- AlN (space group P-6m2): rev-vdW-DF2 (remark: without LO-TO splitting) highest Γ-point phonon frequency 847 cm-1 [lab value: AlN (F-43m): highest zone-centre phonon 646 cm⁻¹ (film, infrared spectroscopic ellipsometry)]
- triclinic MoTe4Br (space group P-1): DFT-PBE me* 0.44 m₀
- orthorhombic Sb2Se3 (antimony selenide) (space group Pnma), (100) plane strained biaxially by +1.5%: HSE06@PBE computed lowest direct band-gap energy E_dir 1.277 eV [lab value: unstrained Sb2Se3 (Pnma): smallest direct gap 1.22 eV]
- P2Se3 (diphosphorus triselenide), 2D sheet, +2% in-plane uniaxial strain perpendicular to the shortest lattice vector, other dimensions fixed: HSEsol valence band maximum below the vacuum level 6.03 eV